monoclinic Sn2HfCl8 (#12) | rev-vdW-DF2 | crystallographic density D_x: 3.701 g/cc | mean nearest-neighbour (NN) spacing: 2.515 Å | unit-cell parameter a: 12.01 Å | b-axis lattice constant: 9.059 Å | lattice parameter c: 6.116 Å | angle β between the conventional lattice vectors a and c: 109.4 °
UCo4Al (F-43m) | MACE-MPA-0 (machine-learned potential) | B_0: 169 GPa
CdSbSe2Cl (C2/m) | hybrid DFT (HSE06) | Debye temperature from elastic wave velocities: 180.9 K
monoclinic Cu4ScInAl2S4Se4 (#5), -1% biaxial strain parallel to (100) | DFT-PBEsol | atomic volume: 20.6 Å³/atom
SiO2 (Ama2), at 4 GPa | non-SCC DFTB (tight binding) | atomic volume: 12.4 Å³/atom [expt.: SiO2 (P3221) at ambient pressure: volume = 12.58 Å³/atom (298 K, diffraction)]
monoclinic FeCoPt6Ni6 (#8) | DFT (r2SCAN) | formation energy: -0.06 eV/atom
triclinic ordered Zr0.5Ti1.5B (#1), P1 chemical order, 46% hetero-pairs | PET-OMat-S (machine-learned potential) | atomic volume: 14.1 Å³/atom
orthorhombic Ce2FeGe4 (#38), uniaxially strained by +2% along [100], zero transverse strain | DFT-PBEsol | mean nearest-neighbour (NN) spacing: 2.580 Å | distance from iron to the closest atom in its first coordination shell: 2.307 Å | maximum first-shell bond length around iron: 2.348 Å
CuAu-ordered CuAlS2 | MS0 | atomic volume: 18.3 Å³/atom [expt.: CuAlS2 (I-42d): volume = 18.38 Å³/atom (diffraction)]
C6H8O4 (P1), at 4 GPa | HSE06+D3(BJ) | calculated lowest direct bandgap: 4.862 eV
orthorhombic BaAu2HfS4 (#23) | DFT-PBEsol | formation energy: -1.10 eV/atom
Zr8In4Cd3Ga (I4/mmm), -1.5% uniaxial strain along [001], other dimensions held | DFT-PBEsol | calculated bandgap energy: 0.00 eV
NaCu2LaP2 (P-3m1) | PBEsol+D3(BJ) (remark: doubtful: it includes the strain energy of another functional's geometry) | formation energy: -0.70 eV/atom
tetragonal Sc4Pt3Zn (#123), -0.8% biaxial strain parallel to (001) | PET-OMat-S (machine-learned potential) | atomic volume: 18.1 Å³/atom
orthorhombic PbZn2O3 (#71) | vdW-DF-cx | formation energy: -1.36 eV/atom
tetragonal ZnTiGa2 (#123) | WC | atomic volume: 14.7 Å³/atom